Sn<sub>3</sub>TiS<sub>4</sub>Se<sub>4</sub> in C2/m, -1.2% uniaxial strain along [001] | PET-OMat-S (machine-learned potential) | atomic volume: 25.0 A^3/atom
NaInO in P4/mmm | MACE-MPA-0 (machine-learned potential) | atomic volume: 16.7 A^3/atom
CuAu-I ordered InGaAs2 in P-4m2 | LDA | atomic volume: 24.7 A^3/atom
La2PtAuAl6 in Cm, at 1 GPa | SevenNet-0 (machine-learned potential) | atomic volume: 20.6 A^3/atom
FeMnAs in P-62m, at 6 GPa | GGA-PBEsol | atomic volume: 12.1 A^3/atom; vs lab value: FeMnAs (P-62m) at ambient pressure: volume = 13.38 Å³/atom (diffraction)
MgZnTe2 in P3m1, -1% biaxial strain in the (0001) plane | PBE+D3(BJ) | atomic volume: 30.0 A^3/atom
Pb<sub>2</sub>CGe in R3m | PBE+D3 | atomic volume: 22.1 A^3/atom
Lu2ScAlO6 in P4/mmm | PW91 | atomic volume: 11.3 A^3/atom
δ-TiN, +0.75% biaxial strain in the (001) plane | MEAM (force field) | atomic volume: 9.7 A^3/atom; vs lab value: unstrained TiN (Fm-3m): volume = 9.49 Å³/atom (diffraction)
orthorhombic SiS<sub>2</sub> in Ibam | r²SCAN+rVV10 | atomic volume: 24.2 A^3/atom; vs lab value: volume = 24.96 Å³/atom (diffraction)
InScYN<sub>3</sub> in Imm2 | PET-MAD-S 1.6+D3(BJ) (machine-learned potential) | atomic volume: 12.7 A^3/atom
NaBiO2 in C2/c, +1.5% uniaxial strain along [001] | GGA-PBE | atomic volume: 16.2 A^3/atom; vs lab value: unstrained NaBiO2 (C2/c): volume = 15.60 Å³/atom (diffraction)
fcc Rh | rSCAN | atomic volume: 13.7 A^3/atom; vs lab value: volume = 13.75 Å³/atom (diffraction)
AlRuLa<sub>2</sub>O<sub>6</sub> in P4/mmm | GGA-PBEsol | atomic volume: 11.4 A^3/atom
NbN in Fm-3m | GGA-PBE | atomic volume: 10.8 A^3/atom; vs lab value: volume = 10.57 Å³/atom (diffraction)
Zr<sub>3</sub>Mg<sub>2</sub>O<sub>8</sub> in P6<sub>3</sub>mc | GGA-PBE | atomic volume: 12.9 A^3/atom
ZnTe in P6<sub>3</sub>mc | GGA-PBE | atomic volume: 30.6 A^3/atom; vs lab value: ZnTe (F-43m): volume = 28.08 Å³/atom (diffraction)
TaKS<sub>3</sub> in R3m, at 2 GPa | GGA-PBEsol | atomic volume: 21.9 A^3/atom
IrCo<sub>4</sub>Si<sub>10</sub> in C2/m | GFN1-xTB (tight binding) | atomic volume: 14.2 A^3/atom
Bi<sub>2</sub>Sn<sub>2</sub>Pd<sub>3</sub> in Cm, at 9 GPa | SevenNet-0 (machine-learned potential) | atomic volume: 20.9 A^3/atom
Cr2CoAl in F-43m | MACE-MPA-0 (machine-learned potential) | atomic volume: 11.9 A^3/atom
ordered ZnS<sub>0.5</sub>Se<sub>0.25</sub>Te<sub>0.25</sub> in Pmm2, -3% biaxial strain in the (010) plane | Stillinger-Weber (force field) | atomic volume: 22.1 A^3/atom
ordered InGa<sub>0.5</sub>Al<sub>0.5</sub>S<sub>3</sub> in P-6m2 | GGA-PBE | atomic volume: 21.5 A^3/atom
SnIn<sub>2</sub>CuO<sub>6</sub> in P-6m2, +0.5% biaxial strain in the (0001) plane | GGA-PBEsol | atomic volume: 12.6 A^3/atom
TlZnLa in P6<sub>3</sub>/mmc | MACE-MPA-0 (machine-learned potential) | atomic volume: 25.8 A^3/atom
Zn3As2 in Ia-3 | r²SCAN | atomic volume: 20.3 A^3/atom; vs lab value: Zn3As2 (Pn-3m): volume = 19.61 Å³/atom (diffraction)
Ta<sub>2</sub>SrLi<sub>2</sub>O<sub>7</sub> in I4/mmm | r²SCAN | atomic volume: 11.9 A^3/atom; vs lab value: volume = 11.83 Å³/atom (diffraction)
AgNaCl<sub>2</sub> in P-3m1, -1.5% biaxial strain in the (0001) plane | GGA-PBEsol | atomic volume: 20.8 A^3/atom
D022 Al<sub>3</sub>Ta | RPBE | atomic volume: 16.0 A^3/atom; vs lab value: volume = 15.75 Å³/atom (293 K, diffraction)
RuFe2Pd in P4/mmm, +1.5% biaxial strain in the (100) plane | MACE-MPA-0 (machine-learned potential) (remark: not the ground state) | atomic volume: 13.8 A^3/atom
SnSi<sub>2</sub>CGe<sub>2</sub> in Imm2, -2.4% biaxial strain in the (010) plane | PET-OMAD-S (machine-learned potential) | atomic volume: 18.3 A^3/atom
ordered Mg<sub>0.5</sub>Zn<sub>0.5</sub>O in Cm | LDA | atomic volume: 11.5 A^3/atom